| Compound | Space group | measured | Functional | Volume [Å³/atom] |
|---|---|---|---|---|
| alpha-Na2B4O7 | P-1 | volume = 11.34 Å³/atom (298 K, diffraction) | optB86b-vdW | 11.2 |
| BaMn2Sb2 | #139 | - | HSEsol | 27.8 |
| K2NiF4-type Ba2ZrS4 | - | - | DFT (r2SCAN) | 28.1 |
| Co2FeSi | #225 | - | vdW-DF-cx | 10.8 |
| triclinic Ag2Mo2O7 | - | volume = 13.37 Å³/atom (diffraction) | DFT (PBEsol) | 13.0 |
| cubic GeTe | - | volume = 27.27 Å³/atom (diffraction) | HSE06+D3 | 25.1 |
| NaCl-type RbH | - | volume = 27.50 Å³/atom (diffraction) | AM05 | 27.4 |
| Li2MoO3(TeO3) | #14 | volume = 12.17 Å³/atom (293 K, diffraction) | r²SCAN+D4 | 12.0 |
| Li2In2GeSe6 | Cc | volume = 25.68 Å³/atom (296 K, diffraction) | r²SCANh | 26.4 |
| tetragonal BaO2 | I4/mmm | volume = 16.33 Å³/atom (diffraction) | hybrid DFT (HSE06) | 16.6 |
| YNiAl2 | #63 | - | HSE06+D3 | 16.8 |
| CoP3 skutterudite | - | volume = 14.33 Å³/atom (diffraction) | HSE06+D3 | 13.5 |
| alpha-BaZn2As2 | Pnma | volume = 23.19 Å³/atom (diffraction) | rev-vdW-DF2 | 23.2 |
| Heusler Ni2MnSn | Fm-3m | volume = 13.85 Å³/atom (diffraction) | rev-vdW-DF2 | 13.6 |
| MnGeAs2 | I-42d | - | DFT (PBE) | 23.6 |
| Ba4B11O20F | #36 | volume = 12.04 Å³/atom (296 K, diffraction) | rev-vdW-DF2 | 12.1 |